HSE06 hybrid DFT predicts that InGaSSe in P3m1, No. 156 has a computed E<sub>gap</sub> of 1.59 eV.
HSE06@PBE gives ZrO2 in P42/nmc a computed E<sub>gap</sub> of 6.10 eV. As measured, ZrO2 (P42/nmc) has a band gap of 5.8 eV (tetragonal).
HSE06@PBE predicts that MgAl<sub>2</sub>SnO<sub>6</sub> (magnesium aluminum tin oxide) in R32, No. 155 (under 4 GPa) has a computed E<sub>gap</sub> of 3.36 eV.
DFT (PBE) gives wurtzite gallium antimonide (Cmc2₁ starting structure) a computed E<sub>gap</sub> of 0.00 eV. Measurements on GaSb (P63mc) find a band gap of 0.84 eV (nanostructure, monochromated valence EELS onset).
AM05 gives YLuO3 in P3m1 (-2% biaxial strain in the (11-20) plane) a computed E<sub>gap</sub> of 4.12 eV.
HSE06 hybrid DFT predicts that a sheet of PbSe (on the lattice of SnSe) has a computed E<sub>gap</sub> of 1.55 eV.
HSE06@PBE gives YInN<sub>2</sub> (yttrium indium nitride) in I4<sub>1</sub>/amd, No. 141 a computed E<sub>gap</sub> of 2.17 eV.
DFT-LDA predicts that WTaAl2 in P3m1 has a computed E<sub>gap</sub> of 0.00 eV.
DFT-LDA predicts that LiAlTi<sub>2</sub>O<sub>6</sub> (lithium aluminum titanium oxide) in Pmm2, No. 25 has a computed E<sub>gap</sub> of 2.92 eV.
r2SCAN+D3(BJ) gives K4SnS4 in P-43m (+0.75% biaxial strain in the (001) plane) a computed E<sub>gap</sub> of 2.18 eV.
DFT-LDA gives SnSiGeO<sub>6</sub> in P1, No. 1 ((010) plane strained biaxially by +1.6%) a computed E<sub>gap</sub> of 2.88 eV.
DFT (PBEsol) predicts that ScPb<sub>2</sub>NbO<sub>6</sub> (scandium lead niobium oxide) in Amm2, No. 38 has a computed E<sub>gap</sub> of 2.77 eV. In the lab, ScPb2NbO6 (alloy, Pm-3m) shows a band gap of 3.2 eV (optical absorption edge).
DFT (PBE) predicts that RbAu<sub>3</sub>S<sub>2</sub> (rubidium gold sulfide) in C2/m, No. 12 has a computed E<sub>gap</sub> of 1.38 eV.
PBE+D3(BJ) predicts that Hg<sub>2</sub>PBr in R3m, No. 160 ((0001) plane strained biaxially by +3%) has a computed E<sub>gap</sub> of 0.00 eV.
DFT-LDA gives Al<sub>4</sub>AsP<sub>3</sub> in P-43m, No. 215 (at the lattice parameters of Ga<sub>4</sub>AsP<sub>3</sub>) a computed E<sub>gap</sub> of 1.13 eV.
DFT (PBEsol) gives Mg<sub>5</sub>Zn<sub>2</sub>O<sub>7</sub> (magnesium zinc oxide) in C2/m, No. 12 ((100) plane strained biaxially by +1.5%) a computed E<sub>gap</sub> of 2.64 eV.
GW (G0W0 from PBE) gives scandium tantalate in P-4m2, No. 115 (at the lattice parameters of YTaO<sub>4</sub>) a computed E<sub>gap</sub> of 3.81 eV.
r2SCAN meta-GGA predicts that SnSi3 in Cm (on the lattice of GeSi3) has a computed E<sub>gap</sub> of 0.00 eV.
DFT (PBEsol) gives PtPdSe<sub>4</sub> (platinum palladium selenide) in P2<sub>1</sub>/c, No. 14 (under uniaxial strain of -1.6% in the [001] direction) (remark: doubtful: the k-points may have missed a band edge, or a crossing of bands) a computed E<sub>gap</sub> of 0.26 eV.
HSE06 hybrid DFT gives germanium carbide in P6<sub>3</sub>/mmc, No. 194 a computed E<sub>gap</sub> of 1.02 eV.
HSE06 hybrid DFT predicts that MoSO<sub>6</sub> in Pmn2<sub>1</sub>, No. 31 (remark: doubtful: so small a gap may close between the k-points) has a computed E<sub>gap</sub> of 0.09 eV.
GW (G0W0 from PBE) predicts that Mg2GeSiN4 in I-4 (at 5 GPa) has a computed E<sub>gap</sub> of 4.87 eV.
DFT (PBEsol) gives AgBi<sub>2</sub> intermetallic in P2<sub>1</sub>/m, No. 11 a computed E<sub>gap</sub> of 0.00 eV. Measurements on AgBi2 (phase not stated) find a band gap of 0 eV (a metal, no gap).
PBE0@PBE predicts that sodium metaborate dihydrate in P2<sub>1</sub>/c, No. 14 (under 2 GPa) has a computed E<sub>gap</sub> of 8.00 eV.